Experimentally, unstrained Fe3Ge (Pm-3m) has an ordered moment of 2.2 μB (for Fe, magnetization and Mossbauer spectroscopy). Within LAK, L12 Fe3Ge ((001)-plane biaxial strain: +0.8%) is found to have a density of states within about 0.2 eV of the Fermi level of 0.342 states/eV per atom, a mean Fermi velocity of 6.151 10⁵ m/s, a spin polarisation near the Fermi level of -2.07 % and a largest spin moment on one atom of 2.814 μB.
Within r2SCAN, CsMgBiBr6 in P312 is found to have an electron effective mass of 1.15 m_e.
Within r2SCAN, Bi4O7 in P-1, no. 2 is found to have a static dielectric constant of 34.9.
antiperovskite Sr3NSb in Pm-3m (-1% biaxial strain in the (001) plane) was studied in r2SCAN, where its volume equals 27.6 Å³/atom.